{"compound": "YGa₂", "space_group": "P6/mmm", "method": "PET-MAD-S 1.6 (machine-learned potential)", "average volume per atom [Å³/atom]": 21, "lab value": "volume 21.10 Å³/atom (diffraction)"}
{"compound": "PbSe", "space_group": "Cmcm", "system": "+2.4% uniaxial strain along [100]", "method": "GW (G0W0@PBE)", "calculated VBM–CBM gap [eV]": 1.0, "lab value": "unstrained PbSe (phase not stated): band gap 0.26 eV (300 K, thermal band gap)"}
{"compound": "β′-AgZn", "space_group": "Pm-3m", "system": "+1% biaxial strain in the (001) plane", "method": "MS2", "average DOS within approximately ±0.2 eV of the Fermi level [states/eV per atom]": 0.243, "mean Fermi velocity ⟨v_F⟩ [10⁵ m/s]": 14.09}
{"compound": "BaS", "space_group": "Fm-3m", "system": "in the PbS lattice", "method": "DFT-HSE06", "calculated VBM–CBM gap [eV]": 2.4, "lab value": "unstrained BaS (rock salt, Fm-3m): band gap 3.78 eV (indirect)"}
{"compound": "half-Heusler TiCoSb", "space_group": "F-43m", "system": "under 6 GPa", "method": "rev-vdW-DF2", "remark": "doubtful", "directional harmonic mean hole mass ⟨1/m_h*⟩⁻¹ [m₀]": 0.778, "lab value": "TiCoSb (half-Heusler C1b, F-43m) at ambient pressure: hole mass 0.59 m_e (single crystal, light holes, ARPES)"}
{"compound": "Ba3In2O6", "space_group": "I4/mmm", "system": "-0.8% biaxial strain in the (100) plane", "method": "DFT-r2SCAN", "calculated VBM–CBM gap [eV]": 1.4, "lab value": "unstrained Ba3In2O6 (tetragonal, I4/mmm): band gap 2.8 eV (powder)"}
{"compound": "HfTe5", "system": "sheet, +3% biaxial strain in its plane", "method": "DFT-PBEsol", "remark": "doubtful", "work function [eV]": 4.7}
{"compound": "CdAl₂S₄", "space_group": "I-4", "system": "under 4 GPa", "method": "DFT-PBEsol", "average volume per atom [Å³/atom]": 20, "lab value": "CdAl2S4 (I-4) at ambient pressure: volume 22.82 Å³/atom (diffraction)"}